Computed values

* CuNb$_{3}$O$_{8}$ [P2$_{1}$/c, #14]: PBE0 E$_{f}$ -2.46 eV/atom
* Ba$_{2}$YInSe$_{5}$ [Cmc2$_{1}$, #36]: DFT (LDA) computed E$_{gap}$ 1.00 eV [expt.: band gap = 2.31 eV (powder, diffuse reflectance)]
* GaCl3 [C2/m]: vdW-DF2 cell volume per atom 30.8 Å^3/atom [expt.: volume = 29.31 Å³/atom (diffraction)]
* BaEr$_{2}$ZnO$_{5}$ [Pnma, #62]: PBE0 ε$_{∞}$ 3.96
* barium magnesium fluoride [Cmc2$_{1}$, #36]: r²SCAN0 (remark: of the electrons alone, at long wavelengths) n 1.46, double refraction 0.0256 [expt.: refractive index = 1.4508 (single crystal, at 532 nm, least principal value, 298 K)]
* yttrium nickel borocarbide [I4/mmm, #139]: PBE+D3 C$_{33}$ 284 GPa, C$_{44}$ 63.9 GPa, C$_{66}$ 139 GPa [expt.: C33 = 256.1 GPa (77 K, ultrasonic phase method), C44 = 64.4 GPa (300 K, ultrasound), C66 = 142 GPa (300 K, ultrasound)]
* YTe3 [Cmcm]: r²SCAN+D3 cell volume per atom 29.9 Å^3/atom
* A15 Mo$_{3}$Ga: vdW-DF3-opt2 E$_{f}$ -0.15 eV/atom [expt.: formation enthalpy = -66.4 kJ/mol (powder, high-temperature direct synthesis calorimetry)]
* scheelite-type strontium molybdate [I4$_{1}$/a, #88], r²SCAN-relaxed geometry: G0W0 from r²SCAN computed E$_{gap}$ 6.18 eV
* hexagonal nickel(II) sulfide: DFT-HSE06 (remark: in its own antiferromagnetic order) magnetic moment per atom 0.00 μB per atom
* klockmannite copper(II) selenide [P6$_{3}$/mmc, #194]: DFT-HSE06 E$_{f}$ -0.21 eV/atom [expt.: formation enthalpy = -39.6 kJ/mol, or -0.205 eV per atom (at 298 K, by calorimetry)]
* B20 MnSi [P213]: B3LYP cell volume per atom 13.3 Å^3/atom [expt.: volume = 11.82 Å³/atom (diffraction)]
* rock-salt gadolinium arsenide: rev-vdW-DF2 lattice parameter a 5.859 angstrom [expt.: a = 5.854 Å (diffraction)]
* wolframite indium niobate: r²SCANh G (polycrystalline average) 70.9 GPa, isotropic modulus of elasticity E 189 GPa, ν$_{iso}$ 0.333, C$_{11}$ 280 GPa, C$_{12}$ 157 GPa, C$_{13}$ 160 GPa
* lithiophilite (lithium manganese phosphate): PBE+U E$_{f}$ -2.55 eV/atom
* 9R-BaRuO3 [R-3m]: r²SCAN+D4 cell volume per atom 13.7 Å^3/atom [expt.: volume = 13.78 Å³/atom (diffraction)]
* potassium tantalate [Pm$\bar{3}$m, #221]: revPBE+D3 (remark: the highest polar mode's) TO phonon wavenumber at the Brillouin zone centre 186 cm⁻¹
* PbHfO3 [Pbam]: r²SCAN+D4 cell volume per atom 14.0 Å^3/atom [expt.: volume = 13.97 Å³/atom (diffraction)]
* Ba$_{2}$B$_{6}$O$_{9}$(OH)$_{4}$ [P2$_{1}$, #4], r²SCAN-relaxed geometry: G0W0 from HSE06 computed smallest direct band-gap energy E$_{g}$,dir 9.12 eV
* zinc-blende gallium antimonide: optB86b-vdW lattice parameter a 6.164 angstrom [expt.: a = 6.095 Å (298 K)]
* KInS$_{2}$ [C2/c, #15], geometry from r2SCAN plus rVV10 nonlocal correlation: G0W0 from r²SCAN, plus r²SCAN's shift by spin-orbit coupling computed E$_{gap}$ 3.90 eV
* CuSe$_{3}$Br [Pmna, #53]: DFT-r2SCAN G (polycrystalline average) 10.6 GPa, isotropic modulus of elasticity E 27.1 GPa, ν$_{iso}$ 0.284, C$_{11}$ 77.5 GPa, C$_{12}$ 12.0 GPa, C$_{13}$ 20.0 GPa
* Ba$_{2}$YInTe$_{5}$ [Cmc2$_{1}$, #36]: vdW-DF2 cell volume per atom 40.4 Å^3/atom [expt.: volume = 35.49 Å³/atom (153 K, diffraction)]
* elpasolite cesium silver bismuth bromide: r²SCAN+D3 G (polycrystalline average) 10.5 GPa, isotropic modulus of elasticity E 27.8 GPa, ν$_{iso}$ 0.325, C$_{11}$ 46.1 GPa, C$_{12}$ 16.7 GPa, C$_{13}$ 16.7 GPa [expt.: Young's modulus = 22.6 GPa, C11 = 44.5 GPa (by inelastic x-ray scattering, on a single crystal), C12 = 17.6 GPa (by inelastic x-ray scattering, on a single crystal)]